Computed values

According to DFT (LDA), SnPbF4 (C2221, no. 20) (relaxed from C2221 variant 1) has a volume of 16 Å3/atom.

At the SevenNet-0 (machine-learned potential) level, NaPO3 (R-3c) (-3% biaxial strain in the (0001) plane) shows a volume of 14 Å3/atom. Experimentally, unstrained NaPO3 (P21/c) has a volume of 13.12 Å³/atom (diffraction).

According to PET-OMat-S (machine-learned potential), Ni2GeSi (Pmm2) (+0.8% uniaxial strain along [100]) has an energy difference ΔE with respect to the unstrained lattice of 0.046 meV per atom and an applied uniaxial stress (σ > 0 for tension) of 0.154 GPa.

According to DFT (LDA), Hf2GeSiO8 (I-4, no. 82) has a density of 8.307 g cm⁻³, a mean NN distance of 1.783 Å and a lattice parameter a of 4.760 Å.